DFT results

crystal  symmetry  method  mean atomic volume [Å^3/atom]  lab value
Co3GeSi2  P2_12_12_1  DFT (r2SCAN)  11.0  -
CdCuMg3Sm  Cmmm  DFT (r2SCAN)  21.9  -
BiCs3  Fm-3m  DFT (PBE)  53.7  -
AgFe2Na3O6  C2/m  r²SCAN+U  11.1  -
Co6S7  R3m  DFT (r2SCAN)  16.5  -
Ni7Th2  R-3m  DFT (r2SCAN)  14.4  -
Ba2BiO4  Cmce  DFT (r2SCAN)  18.4  -
cubic antiperovskite Ca3OPb  -  r²SCAN+rVV10  22.4  volume 22.77 Å³/atom (diffraction)
Au3Tm  Pmmn  DFT (PBE)  19.6  volume 18.83 Å³/atom (diffraction)
Li2AlBS4  I-4  DFT (r2SCAN)  17.4  -
BaPb2F6  Immm  PBE0  18.3  -
Li8NNaSe3  Pm-3m  DFT (r2SCAN)  15.0  -
KO3P  Pnma  DFT (r2SCAN)  16.1  volume 17.11 Å³/atom (diffraction)
FeKO4Si  P6_3  r²SCAN+U+rVV10  15.1  -
CaNiGa2  Cmcm  r²SCAN+rVV10  17.7  volume 18.29 Å³/atom (293 K, diffraction)
Mg3Pd  P63/mmc  DFT (r2SCAN)  19.4  Mg3Pd (P63cm): volume 19.39 Å³/atom (293 K, diffraction)
C8La  Fddd  DFT (r2SCAN)  11.1  -
Li3TaO4  I-43m  hybrid DFT (HSE06)  9.3  Li3TaO4 (C2/c): volume 9.43 Å³/atom (293 K, diffraction)
tetragonal Ru2Si3  P-4c2  DFT (r2SCAN)  13.7  volume 13.47 Å³/atom (diffraction)
CsHgPrSe3  Cmcm  DFT (r2SCAN)  33.7  volume 31.99 Å³/atom (153 K, diffraction)
PbS  P4/nmm  r²SCAN+rVV10  25.9  PbS (Fm-3m): volume 26.15 Å³/atom (diffraction)
CuNa2S5Zr2  R3m  r²SCAN+rVV10  20.1  -
Ba2MnPuO6  Fm-3m  r²SCAN+U  14.7  -
CdCsKTe2  I-4m2  HSEsol  39.3  -
I4K2Mn  P2_1/m  r²SCAN+rVV10  40.8  -
Na3Mn3BiP2  C2/m  r²SCAN+rVV10  20.9  -
Fe2O3  C2  DFT (r2SCAN)  10.7  Fe2O3 (R-3c): volume 10.04 Å³/atom (diffraction)
CsAu3S2  R-3m  DFT (r2SCAN)  36.6  CsAu3S2 (P-3m1): volume 28.11 Å³/atom (diffraction)
Mn4NaO5  Cm  r²SCAN+U  10.8  -
AlLi3P2  I-42d  DFT (r2SCAN)  16.1  -
B9Cr4  R3m  DFT (PBE)  7.7  -
H8Li2Ru  P1  r²SCAN+rVV10  7.9  -